Calculated properties

compound; symmetry; system; method; ionization energy [eV]; experimental value
Sb2Se3; -; sheet; PBE; 5.21; -
alpha-GeSe; Pnma; sheet, 1 layer; LDA; 4.78; GeSe (orthorhombic layered, Pnma): ionisation energy = 5.48 eV (XPS)
HfTiO4; Pc; (010) surface, 15.8 Å film; HSE06; 8.98; -
CaSrPBr; P4/mmm, #123; (110) face, 6.1 Å film; PBEsol+D3(BJ); 3.56; -
Ti2AlKO6; Amm2, #38; (110) face, 6.4 Å film; LDA; 4.08; -
AlTaO4; Pbcn; (010) surface, 5.6 Å film; PBEsol; 7.55; -
MgBeO2; P3m1, #156; (11-20) face, 7.6 Å film; HSE06@PBE; 6.69; -
Pb2Sn2S3O; -; sheet; PBE; 4.31; -